Computed values

ilmenite (ferrous titanate)
functional: DFT (PBEsol)
magnetic moment: 0.80 μB per atom

1T-TiTe2 (space group P-3m1)
functional: LAK
magnetic moment: 0.00 μB per atom

cubic SnMnCo₂ (space group Fm-3m)
functional: vdW-DF3-opt2
magnetic moment: 1.26 μB per atom
observed: net moment 1.26 μB/atom (at 5 K, by SQUID magnetometry, on a polycrystal)

C15 Zn₂Zr (space group Fd-3m)
functional: BEEF-vdW
magnetic moment: 0.30 μB per atom
observed: saturation moment per atom 0.0567 μB (cubic Laves C15, extrapolated to zero temperature and zero field)

triclinic K₂Mn(SO₄)₂·2H₂O (space group P-1)
functional: r2SCAN+D3
remark: D3 may have made this false; in its own antiferromagnetic order
magnetic moment: 0.00 μB per atom

Heusler GaMnRu₂ (space group Fm-3m)
functional: BLYP
remark: in its own antiferromagnetic order
magnetic moment: 0.00 μB per atom

cubic MnKCs₂F₆ (space group Fm-3m)
functional: r2SCAN+rVV10
magnetic moment: 0.40 μB per atom

CsCl-type IrY
functional: DFT (PBE)
magnetic moment: 0.00 μB per atom

Mo3Sb7 (space group Im-3m)
functional: PBE+D3
magnetic moment: 0.00 μB per atom

tetragonal Nb₅Ge₃
functional: r2SCAN+rVV10
magnetic moment: 0.00 μB per atom

tetragonal Sr-122 (SrFe₂As₂) (space group I4/mmm)
functional: RPBE
remark: in its own antiferromagnetic order
magnetic moment: 0.00 μB per atom

monoclinic GdNO₅H₂ (space group P2₁)
functional: vdW-DF2
remark: in its own antiferromagnetic order
magnetic moment: 0.00 μB per atom

FeB-type lanthanum monosilicide
functional: r2SCAN+D3
magnetic moment: 0.22 μB per atom

rhombohedral manganese bismuth telluride (Bi₂MnTe₄) (space group R-3m)
functional: DFT (r2SCAN)
magnetic moment: 0.71 μB per atom

cubic Laves phase Rh₂La
functional: vdW-DF-cx
magnetic moment: 0.00 μB per atom

Gd4GaSbS9 (space group Aea2)
functional: LAK
remark: in its own antiferromagnetic order
magnetic moment: 0.00 μB per atom

alpha-Fe2O3 (space group R-3c)
functional: r2SCAN+D3
remark: in its own antiferromagnetic order
magnetic moment: 0.00 μB per atom
observed: saturation moment per atom 0.002 μB (α (hematite), in a saturating field, along perpendicular to [111], weak ferromagnetic moment of canted antiferromagnet)

C15 ZrCo2 (space group Fd-3m)
functional: HSE06+D3
remark: in its own antiferromagnetic order
magnetic moment: 0.00 μB per atom

rock-salt niobium monocarbide (space group Fm-3m)
functional: vdW-DF-cx
magnetic moment: 0.00 μB per atom

L21 MnFe₂Si
functional: r2SCANh
remark: in its own antiferromagnetic order
magnetic moment: 0.00 μB per atom
observed: saturation moment per atom 0.4625 μB (2 K, spontaneous magnetization)

312 MAX phase Ti₃GeC₂
functional: BLYP
magnetic moment: 0.00 μB per atom

hexagonal Sn₃Sc₅ (space group P6₃/mcm)
functional: HSEsol
magnetic moment: 0.00 μB per atom

HgCr2Se4 (space group Fd-3m)
functional: MS2
magnetic moment: 0.86 μB per atom
observed: saturation moment per atom 0.806 μB (spinel)

Heusler SnMnNi₂
functional: revPBE
magnetic moment: 1.04 μB per atom
observed: saturation moment per atom 1.012 μB (saturation magnetisation)